DFT results

Task: estimate the DFT-PBE result for Li2 O6 Sb1 V1 in R-3.
Answer: theoretical smallest direct gap 2.017 eV

Task: estimate the DFT-PBE result for Al1 Ga1 O3 in Pm-3m.
Answer: formation energy -1.56 eV/atom

Q: What does r²SCAN+D3(BJ)-ATM+SOC give for InGaAl2N4 in P-6m2 (at 4 GPa)?
A: The hole mass (harmonic mean over directions) is 0.597 m_e.

Q: What does DFT-r2SCAN give for Al2 In1 N3 in Cmc2_1 (+1.5% strain applied along the [001] axis)?
A: The volume is 12.0 Å³/atom.

Q: What does DFT-PBE give for Au1 C2 Co1 Se2 in Pc (under biaxial strain of -1.5% in the (001) plane)?
A: The energy relative to the unstrained cell is 4.775 meV/atom and the mean in-plane stress, positive in tension is -3.966 GPa.

Task: estimate the DFT-PBEsol result for Se2 Si1 in C2 (under biaxial strain of -2% in the (001) plane) (remark: doubtful).
Answer: hole mass (harmonic mean over directions) 1.016 m_e

Q: What does mBJ give for CuAu-ordered Ga2AsSb in P-4m2?
A: The theoretical band gap is 0.72 eV.
When GaAs0.5Sb0.5 (alloy, F-43m) is measured, the band gap is 0.81 eV.

Q: What does DFT-PBEsol give for Al4 Sr1 in I4/mmm ((100) in-plane biaxial strain of +1.6%, no out-of-plane cell relaxation)?
A: The density of states within about 0.2 eV of the Fermi level is 0.272 states/eV per atom, the energy relative to the unstrained cell is 4.454 meV/atom and the mean in-plane stress, positive in tension is 2.055 GPa.

Task: estimate the DFT-PBEsol result for Ba2 Nb1 O6 P1 in P4/mmm (remark: doubtful: it includes the strain energy of another functional's geometry).
Answer: formation energy -2.46 eV/atom

Q: What does DFT-PBE give for Ba1 O6 Sr1 Zr2 in Amm2 ((001) in-plane biaxial strain of +4.5%, no out-of-plane cell relaxation) (remark: doubtful)?
A: The hole mass (harmonic mean over directions) is 1.526 m_e.

Q: What does PET-OMAD-S (machine-learned potential) give for C1 Si1 in Amm2 (under biaxial strain of +2% in the (001) plane)?
A: The volume is 11.1 Å³/atom.
Measurements on unstrained C1 Si1 (R3m) find a volume of 10.33 Å³/atom (diffraction).

Task: estimate the DFT-PBEsol result for SrCaZrCrO6 in Pmmm.
Answer: density 4.964 g/cm³, mean distance to the nearest neighbour 2.089 Å, lattice constant a 3.991 Å, lattice constant b 5.540 Å, lattice constant c 5.551 Å and mean distance from the Cr site to its 6 nearest neighbours 1.914 Å

Q: What does DFT (LDA) give for orthorhombic CoTe2?
A: The formation energy is -0.20 eV/atom.
Experiment gives CoTe2 (Pnnm) a formation enthalpy of -19.5 kcal/mol (measured at 603-723 K, corrected to 298 K with estimated heat capacity change, emf cell).

Q: What does DFT-PBEsol give for stannite Cu2CoSiS4?
A: The volume is 16.8 Å³/atom.
Measurements on it find a volume of 17.87 Å³/atom (diffraction).

Task: estimate the DFT-PBEsol result for Co2 Pd1 in Immm (under biaxial strain of +1.5% in the (001) plane).
Answer: lattice constant a 2.628 Å, lattice constant b 3.548 Å, lattice constant c 7.803 Å, density 10.24 g/cm³, mean distance to the nearest neighbour 2.505 Å and shortest distance from Pd to its first shell of neighbours 2.530 Å

Q: What does DFT-PBE give for HfCr3N4 in Cmmm?
A: The density of states within about 0.2 eV of the Fermi level is 0.371 states/eV per atom, the spin polarisation near the Fermi level is 30.49 % and the largest spin moment on one atom is 2.600 μB.

Task: estimate the DFT-PBE result for C1 Mn3 Sn1 in R-3m.
Answer: density of states within about 0.4 eV of the Fermi level 0.795 states/eV per atom and largest spin moment on one atom 1.538 μB
Measurements on C1 Mn3 Sn1 (cubic antiperovskite, Pm-3m) find an ordered moment of 2.4 μB (powder, for Mn, neutron diffraction).

Task: estimate the DFT-PBEsol result for Mg1 S1 in P6_3mc (at a pressure of 4.5 GPa) (remark: without LO-TO splitting).
Answer: highest zone-center phonon frequency 446 cm-1
When Mg1 S1 (Fm-3m) at ambient pressure is measured, the highest zone-centre phonon is 240 cm⁻¹ (infrared spectroscopy).

Q: What does PET-MAD-S 1.6 (machine-learned potential) give for ordered Si0.5Ge0.5 in P3m1 (at a pressure of 2 GPa)?
A: The lowest optical phonon at the zone centre (negative if imaginary) is 60.91 cm⁻¹.

Q: What does DFT-PBEsol give for PbCaTa2O6 in P4/mmm (at 8 GPa)?
A: The density of states within about 0.2 eV of the Fermi level is 0.364 states/eV per atom.

Task: estimate the DFT-r2SCAN result for cubic PbTiO3 (relaxed from Pmmm) (remark: doubtful).
Answer: theoretical smallest direct gap 1.964 eV

Task: estimate the DFT-PBEsol result for Ge1 O6 Si2 in C222 (+1.6% uniaxial deformation along [001], cell otherwise fixed) (remark: doubtful).
Answer: shortest distance from Ge to its first shell of neighbours 1.754 Å and longest distance from Ge to its first shell of neighbours 1.754 Å

Task: estimate the DFT-r2SCAN result for chalcopyrite AgGaTe2.
Answer: volume 30.6 Å³/atom
When AgGaTe2 (I-42d) is measured, the volume is 29.51 Å³/atom (diffraction).

Task: estimate the DFT-PBE result for Hf1 O6 Pb2 Zr1 in P4/mmm (remark: doubtful).
Answer: mean electron effective mass 0.28 m_e